First-principles data

When unstrained SrI2 (Pnma) is measured, the volume is 42.38 Å³/atom (diffraction). Calculations on strontium diiodide [Pnma] (uniaxial strain ε = -0.75% along [100]) with PET-MAD-S 1.6 (machine-learned potential) yield a volume of 43.2 Å³ per atom.
Calculations on dinickel germanide [P6_3/mmc] with WC yield a volume of 11.6 Å³ per atom.
With PET-OMat-S (machine-learned potential), we obtain for HfZrTi2O8 [C222] a volume of 13.0 Å³ per atom.
Calculations on CoAuCu2Sn4 [P2/m] ((001)-plane biaxial strain: -3%) with DFT (PBEsol) yield a volume of 18.3 Å³ per atom.
Experiment gives Bi (R-3m) a volume of 35.07 Å³/atom (78 K, diffraction). Calculations on rhombohedral elemental bismuth [R-3m] with r2SCAN+D3(BJ) yield a volume of 35.4 Å³ per atom.
Calculations on SeS2 [C2] (-2% biaxial strain in the (010) plane) with DFT-LDA yield a volume of 20.9 Å³ per atom.
With DFT (PBE), we obtain for IrCuAl6 [P-6m2] a volume of 15.6 Å³ per atom.
Calculations on Zr6Pd6NiSi16 [Fm-3m] with DFT (PBE) yield a volume of 15.7 Å³ per atom.
Experiment gives unstrained CdTe (F-43m) a volume of 34.01 Å³/atom (diffraction). With DFT (PBEsol), we obtain for hexagonal cadmium(II) telluride [P6_3mc] (uniaxial strain ε = +1.5% along [1-100]) a volume of 34.0 Å³ per atom.
Calculations on ScGd [Pm-3m] with SevenNet-0 (machine-learned potential) (remark: not the ground state) yield a volume of 28.5 Å³ per atom.
In the lab, unstrained MoN (P63mc) shows a volume of 10.01 Å³/atom (diffraction). Calculations on delta2-molybdenum mononitride ((0001)-plane biaxial strain: +2.25%) with DFT (PBEsol) yield a volume of 10.1 Å³ per atom.
With DFT (PBE), we obtain for Zr6CN3 [R3] (uniaxial strain ε = +2.25% along [0001]) a volume of 14.9 Å³ per atom.